First-principles data

compound & symmetry & case & theory & mean atomic volume [Å3/atom] & experiment \\
\hline
Ti₅C₂N₃ & R3̄m & - & PBE & 9.8 & - \\
Sn₂GeSi & Pmm2 & ε_[001] = +1%, uniaxial & PBE & 28.9 & - \\
Ga₄N₂PAs & I4̄2m & under biaxial strain of +3% in the (110) plane & PBEsol+D3 & 16.7 & - \\
WHfC₂ & Pmm2 & - & revTPSS & 11.5 & - \\
Ga₂In₅PAs₆ & R3m & under biaxial strain of +0.75% in the (0001) plane & SevenNet-0 (machine-learned potential) & 27.7 & - \\
calcio-olivine (C2S) & - & under biaxial strain of -4.5% in the (001) plane & PBEsol & 12.9 & unstrained Ca2SiO4 (Pnma): volume 14.02 Å³/atom (diffraction) \\
AlPt₂Rh & P3m1 & P = 10 GPa & MACE-MPA-0 (machine-learned potential) & 14.3 & - \\
InBa2NbO6 & P4/mmm & - & PBEsol & 14.2 & - \\
Ge2N2O & Cmc21 & +3% biaxial strain in the (001) plane & PET-OMAD-S (machine-learned potential) & 14.5 & unstrained Ge2N2O (Cmc21): volume 13.68 Å³/atom (diffraction) \\
MoSTe & R3m & - & PBE+D3(BJ) & 20.1 & - \\
AlNi₂W & Fm3̄m & P = 8 GPa & EAM (force field) & 13.1 & - \\
Zn2SeTe & P3m1 & at 6 GPa & PBEsol & 23.0 & - \\
Hg₂TeS & P4̄m2 & - & Stillinger-Weber (force field) & 29.1 & - \\
half-Heusler SnPtMn & F4̄3m & P = 12 GPa & r2SCAN & 18.3 & SnPtMn (F-43m) at ambient pressure: volume 20.47 Å³/atom (diffraction) \\
TiZrBa₂O₆ & P4/mmm & under biaxial strain of +1% in the (100) plane & PET-OMat-S+D3(BJ) (machine-learned potential) & 14.1 & - \\
cobalt monoxide & R3m & under biaxial strain of -2% in the (0001) plane & PBEsol & 10.4 & unstrained CoO (Fm-3m): volume 9.68 Å³/atom (diffraction) \\